First-principles data

We ran HSE06 hybrid DFT on a sheet of WSSe (+1.5% biaxial strain in its plane) and found that its computed lowest direct bandgap is 2.116 eV. When cubic TiBaO3 [Pm-3m] is calculated with HSE03, the computed lowest direct bandgap is 3.032 eV. Experiment gives it a band gap of 3.41 eV (thermal gap from high-temperature equilibrium conductivity (above 600 C), conductivity minimum vs PO2). We ran GGA-PBEsol on SiGe [R3m] and found that its computed lowest direct bandgap is 0.742 eV. When Zn3PbSe2Te2 [Cm] (-1.2% (010) biaxial strain) is calculated with HSE06@PBE, the computed lowest direct bandgap is 2.004 eV. We ran GGA-PBEsol on TiSi3O8 [P3m1] and found that its computed lowest direct bandgap is 4.412 eV. When ZrSiC2 [P6_3mc] ((0001)-plane biaxial strain: -3%, cell clamped out of plane) is calculated with GW (G₀W₀@PBE), the computed lowest direct bandgap is 1.080 eV. When cubic diamond (C) is calculated with GGA-PBE, the computed lowest direct bandgap is 5.631 eV. Measurements on C (Fd-3m) find a smallest direct gap of 7.3 eV (diamond, 298 K). We ran GGA-PBE on LiAgGeO3 [Pmm2] and found that its computed lowest direct bandgap is 1.090 eV. When Ga2AlP2As [P3m1] (-1% uniaxial strain along [1-100]) is calculated with r²SCAN+D3(BJ), the computed lowest direct bandgap is 1.978 eV. We ran GW (G₀W₀@PBE) on Sb2SSe2 [P3m1] (at 3 GPa) (remark: doubtful: the step to a band edge, which was taken from another method's bands, may not hold here) and found that its computed lowest direct bandgap is 0.388 eV. In experiments on Sb2SSe2 (alloy, Pnma), the band gap is 1.25 eV (nanostructure, optical absorption). When AlB2N3 [C2/m] (at 1.5 GPa) is calculated with HSE06@PBE, the computed lowest direct bandgap is 4.570 eV. When SnMgO2 [P4mm] is calculated with PBE+D3(BJ), the computed lowest direct bandgap is 1.936 eV. When SnPtS4 [P2/m] (+0.5% biaxial strain in the (100) plane) is calculated with GW (G₀W₀@PBE), the computed lowest direct bandgap is 1.625 eV. When NbTaBi2O8 [Pm] is calculated with GGA-PBE, the computed lowest direct bandgap is 2.579 eV. We ran HSE06@PBE on Zn2MgO3 [P3m1] (-1.5% (0001) biaxial strain) and found that its computed lowest direct bandgap is 2.974 eV. In the lab, Zn2MgO3 (alloy, P63mc) shows a band gap of 3.99 eV (film, optical transmission). We ran rSCAN on Al2GaN3 [P3m1] (-0.5% (0001) biaxial strain) and found that its computed lowest direct bandgap is 3.428 eV. In the lab, Al2GaN3 (alloy, P63mc) shows a band gap of 4.87 eV (film, optical transmittance and reflectance). We ran GGA-PBE on NaLiNb2O6 [R3] and found that its computed lowest direct bandgap is 3.190 eV. When YSc2Al2N5 [R3m] is calculated with DFT-LDA (remark: doubtful: the gap is so narrow that the bands may be crossed or inverted), the computed lowest direct bandgap is 1.012 eV. When SiS2 [P4_2/mnm] is calculated with r2SCAN meta-GGA, the computed lowest direct bandgap is 0.364 eV. We ran GGA-PBE on a 2D sheet of AuBr (under an in-plane biaxial strain of -1%) and found that its computed lowest direct bandgap is 2.036 eV. When cubic perovskite PbCsBr3 ([111] axis strained by -2.4%, remaining dimensions unchanged) is calculated with PBE0, the computed lowest direct bandgap is 2.832 eV. We ran GGA-PBEsol on defect chalcopyrite CdGa2S4 [I-4] and found that its computed lowest direct bandgap is 2.104 eV. As measured, it has a smallest direct gap of 3.25 eV (thiogallate, 300 K, forbidden transition, optical). We ran HSE06@PBE on beta-SiC (-2.4% uniaxial strain parallel to [001]) and found that its computed lowest direct bandgap is 5.766 eV. Measurements on unstrained SiC (cubic, F-43m) find a smallest direct gap of 6.0 eV (300 K). We ran WC on SnO2 [Fddd] and found that its computed lowest direct bandgap is 2.052 eV. Experimentally, SnO2 (P42/mnm) has a band gap of 3.7 eV (n-type).